A sheet of TiSn2Se6 was studied in DFT (PBEsol), where its vacuum work function equals 5.70 eV.

β-FeB (001) (6.0 Å slab) was studied in DFT (PBE), where its vacuum work function equals 4.65 eV. Measurements on FeB (Pnma) find a work function of 3.6 eV.

Within vdW-DF-cx, Ni$_{2}$AuSn (001) (space group #63) (4.3 Å slab) is found to have a vacuum work function of 4.53 eV.

Within DFT (PBE), Nb$_{6}$AsP$_{5}$ (010) (space group #44) (5.0 Å slab) is found to have a vacuum work function of 4.57 eV.

Within RPBE, a (311) film of Al (about 11 Å thick) is found to have a vacuum work function of 4.00 eV.

Within DFT (r2SCAN), Cl$_{\mathrm{Se}}$ (next to 1 Mo and 2 Ta) in a sheet of TaMoSe$_{4}$ (1/24 substitution) (remark: doubtful) is found to have a vacuum work function of 5.51 eV.

Within PW91, V$_{\mathrm{Se}}$[0] (next to 2 Sn and 1 Zr) in a sheet of ZrSnSe$_{4}$ (calculated in a cell of 36 atoms) is found to have a vacuum work function of 5.65 eV.

Within DFT (PBE), the (10-10) surface of PdTe2 (space group P-3m1) (14.0 Å film) is found to have a vacuum work function of 4.74 eV.

Au (110) (space group #229) (6.9 Å slab) was studied in DFT (PBEsol), where its vacuum work function equals 5.30 eV. Experimentally, Au (fcc, (110) 1x2 reconstructed, Fm-3m) has a work function of 5.28 eV ((110) face, UPS secondary electron cut-off).

The (100) surface of LiFeP (space group P4/nmm) (7.3 Å film) was studied in DFT (PBE) (remark: doubtful), where its vacuum work function equals 4.23 eV.

Within DFT (PBE), the (001) surface of CoFe (space group Imma) (4.0 Å film) is found to have a vacuum work function of 4.58 eV.

Within DFT (PBEsol), LaPtNiSi$_{2}$ (100) (space group #107) (6.3 Å slab) is found to have a vacuum work function of 4.05 eV.

Within DFT-LDA, SrCuZnGe$_{2}$ (100) (space group #119) (6.3 Å slab) is found to have a vacuum work function of 4.08 eV.

Within AM05, NiCuSb$_{2}$ (10$\bar{1}$0) (space group #164) (3.5 Å slab) is found to have a vacuum work function of 4.55 eV.

A (111)-cut slab of ScPt$_{3}$ (about 9 Å thick, with lanthanum in place of the outermost scandium) was studied in r2SCAN+rVV10, where its vacuum work function equals 3.13 eV.

Within DFT (PBEsol), CaBi$_{2}$ (001) (space group #63) (6.8 Å slab) is found to have a vacuum work function of 3.96 eV.